Formula & Symmetry & System & observed & Theory & Remark & Electron affinity χ [eV] \\
\hline
InN & - & (10-10) face, 9.3 Å film & InN (P63mc): electron affinity 5.8 eV (approximate value) & RPBE & - & 4.41 \\
Cu2O & Pn-3m & (111) surface, 9.9 Å film & Cu2O (Pn-3m): electron affinity 3.1 eV (approximate value) & PW91 & - & 4.43 \\
In2AlAs3 & I-4m2 & (100) surface, 8.4 Å film & - & r²SCAN & - & 3.88 \\
Cd2STe & R3m & (11-20) face, 6.7 Å film & - & rSCAN & - & 4.04 \\
MoSTe & - & two-dimensional crystal & - & PBE0@PBE & doubtful & 4.11 \\
BiSbSeTe2 & R3m & two-dimensional crystal, 2 layers & - & PBEsol+D3(BJ) & doubtful & 4.55 \\
CaO & - & (0 0 1) face, 4.8 Å film & CaO (Fm-3m): electron affinity 0.8 eV (approximate) & HSE06@PBE & - & 1.17 \\
HfO2 & Pca21 & (100) surface, 5.2 Å film & HfO2 (phase not stated): electron affinity 2.7 eV & HSE06@PBE & - & 2.68 \\
B2NP & P3m1 & (11-20) surface, 7.2 Å film & - & revPBE & - & 3.69 \\
Ge2SSe & P21/m & sheet, 4 layers & - & LDA & - & 3.84 \\
MgS2 & R-3m & (11-20) face, 4.0 Å film & - & r2SCAN+D4 & - & 3.82 \\
orthorhombic Ag2SO4 & Fddd & (001) surface, 6.1 Å film & - & LDA & - & 5.08 \\
Ga5PAs4 & R3m & (11-20) face, 7.9 Å film & - & optB88-vdW & - & 4.14 \\
alpha-GeSe & - & two-dimensional crystal, 4 layers & GeSe (Pnma): electron affinity 4.27 eV (ionisation energy less the band gap) & GGA-PBEsol & - & 3.75 \\
cubic BaCl2 & Fm-3m & (110) surface, 10.3 Å film & - & HSEsol & - & 1.25 \\
Hg & - & (001) film, about 8 Å thick & - & r²SCAN & - & 3.95 \\
Al2In3As5 & Imm2 & (1 0 0) face, 6.3 Å film & - & GGA-PBEsol & - & 4.74 \\
rhombohedral AlBiO3 & R3c & (11-20) face, 5.4 Å film & - & PBE+D3(BJ) & - & 2.66 \\
ZnCd2S3 & C2 & (1 0 0) face, 12.0 Å film & - & GGA-PBE & - & 4.00 \\
GaInN2 & - & thin film exposing the (11-20) face, about 8 Å thick (on the ordered crystal's own axes) & - & r²SCAN & - & 4.37 \\
InTe & P63/mmc & two-dimensional crystal, 2 layers & - & PBE+D3(BJ) & - & 4.10 \\
zinc blende GaN & F-43m & (1 1 0) face, 7.9 Å film & GaN (P63mc): electron affinity 4.1 eV & GGA-PBEsol & - & 4.26 \\
InGa4AlN6 & Cm & (010) surface, 14.7 Å film & - & LDA & - & 4.43 \\
SiSn & Imm2 & (1 0 0) face, 8.4 Å film, hydrogen-capped & - & HSE06 & - & 3.20 \\